Computed values

Q: What does PBEsol give for Th2SbO2I [P4mm]?
A: The ρ is 9.622 g/cm3, the mean nearest-neighbor separation is 2.674 Å, the cell length a is 4.130 Å, the unit-cell edge length c is 7.536 Å and the mean distance d_avg of the 13 nearest atoms from the Sb site is 3.444 Å.

Task: estimate the PET-OMAD-S (machine-learned potential) result for ordered ZnSe0.8Te0.2 [Imm2, no. 44].
Answer: mean atomic volume 23.4 Å^3/atom

Task: estimate the PBEsol result for CeRhIn5 [P4/mmm].
Answer: electronic DOS in a window of about ±0.2 eV centered on the Fermi energy 1.026 states/eV per atom, spin polarization near the Fermi level 46.30 % and largest atomic spin magnetic moment 0.640 μ_B
Experiment gives CeRhIn5 (P4/mmm) an ordered moment of 0.54 μB (tetragonal HoCoGa5-type, single crystal, for Ce, 1.5 K, unpolarized single-crystal neutron diffraction).

Q: What does PBE give for ordered HgSe0.5Te0.5 [R-3m, no. 166]?
A: The mean atomic volume is 26.7 Å^3/atom.